{"formula": "Ru", "sg": "Fm-3m", "case": "at 4 GPa", "xc": "EAM (force field)", "VRH shear modulus G [GPa]": 194.8, "E_Hill [GPa]": 419.0, "enthalpy relative to hcp [meV/atom]": 169.7, "measured": "Ru (P63/mmc) at ambient pressure: shear modulus = 172 GPa, Young's modulus = 431.49 GPa (polycrystal, 298 K)"}
{"formula": "trigonal SnNbS4", "sg": "P3m1", "case": "at the lattice parameters of TiSnS4", "xc": "PBE+D3(BJ)", "⟨d_NN⟩ [Å]": 2.524, "Nb-site bond length averaged over the 6 nearest neighbours [Å]": 2.506}
{"formula": "tetragonal BaZrO3 (barium zirconate)", "sg": "I4/mcm", "xc": "GGA-PBEsol", "theoretical density [g/cm³]": 6.236, "⟨d_NN⟩ [Å]": 2.262, "cell parameter a [Å]": 5.927, "lattice constant c [Å]": 8.385, "Ba-site bond length averaged over the 8 nearest neighbours [Å]": 2.944, "measured": "BaZrO3 (cubic, Pm-3m): density = 6.26 g/cm³ (theoretical density)"}
{"formula": "tetragonal SrTiO3 (strontium titanate)", "sg": "P4mm", "xc": "GGA-PBE", "cell volume per atom [Å³/atom]": 12.4, "measured": "SrTiO3 (Pm-3m): volume = 11.91 Å³/atom (diffraction)"}
{"formula": "tetragonal Al2W", "sg": "I4/mmm", "xc": "r²SCAN", "electronic density of states near the Fermi level (within about 0.2 eV) [states/eV per atom]": 0.740, "average v_F [10⁵ m/s]": 3.941}
{"formula": "ZnTiI6", "sg": "R-3", "xc": "PET-MAD-S 1.6 (machine-learned potential)", "heat of formation [eV/atom]": -0.84}
{"formula": "orthorhombic InLu3N4", "sg": "Cmmm", "xc": "GGA-PBEsol", "cell volume per atom [Å³/atom]": 13.0}
{"formula": "AlIn3O6", "sg": "R3", "case": "-1.6% biaxial strain in the (0001) plane", "xc": "GGA-PBE", "strain-induced change in total energy [meV/atom]": 7.128, "average in-plane stress (tensile positive) [GPa]": -5.911}
{"formula": "trigonal Al5Cu", "sg": "P-3m1", "xc": "r²SCAN", "frequency of the lowest Γ-point optical mode (negative values denote imaginary frequencies) [cm⁻¹]": 24.73}
{"formula": "orthorhombic PbLi4SiP4", "sg": "Amm2", "xc": "SevenNet-l3i5 (machine-learned potential)", "remark": "doubtful: it relaxed to a cell whose proportions differ from the given one's by over 8%", "heat of formation [eV/atom]": -0.15}
{"formula": "tetragonal Ru2LaKO6", "sg": "I-42m", "case": "biaxial ε_∥ = +0.75%, (001) plane", "xc": "r²SCAN", "cell parameter a [Å]": 5.556, "lattice constant c [Å]": 7.937, "theoretical density [g/cm³]": 6.453, "⟨d_NN⟩ [Å]": 2.105, "minimum first-shell coordination distance d_min of Ru [Å]": 1.984, "maximum distance from Ru to its first-shell neighbors [Å]": 1.998}
{"formula": "rhombohedral ordered AgTa0.5Nb0.5O3", "sg": "R3", "case": "biaxial ε_∥ = +1.6%, (11-20) plane", "xc": "r²SCAN", "remark": "doubtful", "harmonic mean of the directional hole effective masses [m₀]": 1.902}
{"formula": "rhombohedral Zn2AuPd4Zr", "sg": "R-3m", "case": "pressure: 10 GPa", "xc": "r²SCAN", "cell volume per atom [Å³/atom]": 14.9}
{"formula": "tetragonal ThSbS", "sg": "P4/nmm", "xc": "r²SCAN+SOC", "cell volume per atom [Å³/atom]": 25.2}
{"formula": "rhombohedral YAlO3 (yttrium orthoaluminate)", "sg": "R-3c", "xc": "HSE06@PBE", "calculated lowest direct bandgap [eV]": 7.011}
{"formula": "low cristobalite (silica)", "xc": "PBE+D3(BJ)-ATM", "cell volume per atom [Å³/atom]": 14.0, "measured": "volume = 14.35 Å³/atom (diffraction)"}
{"formula": "trigonal CrPdAgF6", "sg": "P-31c", "xc": "r²SCAN", "maximum local spin moment [μB]": 2.920}
{"formula": "Mg3InGaO6", "sg": "R3m", "xc": "GGA-PBE", "calculated band gap [eV]": 1.94}
{"formula": "zinc-blende HgSe", "sg": "F-43m", "xc": "AM05", "VRH shear modulus G [GPa]": 15.15, "E_Hill [GPa]": 41.13, "single-crystal elastic constant C11 [GPa]": 58.77, "single-crystal elastic constant C12 [GPa]": 42.85, "single-crystal elastic constant C44 [GPa]": 23.27, "polycrystalline Poisson's ratio ν (Hill average)": 0.358, "measured": "shear modulus = 14.8 GPa (isotropic average of measured elastic constants), C11 = 62.2 GPa (ultrasonic wave velocities), C12 = 51 GPa (single crystal), C44 = 22.01 GPa (300 K, 10 MHz ultrasonic pulse-echo), Poisson's ratio = 0.361 (isotropic average of measured elastic constants)"}
{"formula": "Ru3PtNi3Ge4", "sg": "P3m1", "case": "-2.25% biaxial strain in the (0001) plane", "xc": "GGA-PBEsol", "calculated band gap [eV]": 0.00}
{"formula": "orthorhombic Nb2O5 (niobium pentoxide)", "sg": "Pmmn", "case": "biaxial ε_∥ = +2.4%, (001) plane", "xc": "GGA-PBE", "cell volume per atom [Å³/atom]": 14.8, "measured": "unstrained Nb2O5 (C2/c): volume = 11.91 Å³/atom (diffraction)"}
{"formula": "Co2ZnC", "sg": "Fm-3m", "xc": "MACE-MPA-0 (machine-learned potential)", "remark": "without LO-TO splitting", "top zone-centre optical mode [cm⁻¹]": 294}
{"formula": "Cs3ZnBr5", "sg": "I4/mcm", "case": "-3% biaxial strain in the (001) plane", "xc": "GGA-PBEsol", "remark": "doubtful", "harmonic mean of the directional hole effective masses [m₀]": 1.589}
{"formula": "tetragonal Al2Zn2K", "sg": "I4/mmm", "xc": "GGA-PBEsol", "calculated band gap [eV]": 0.00}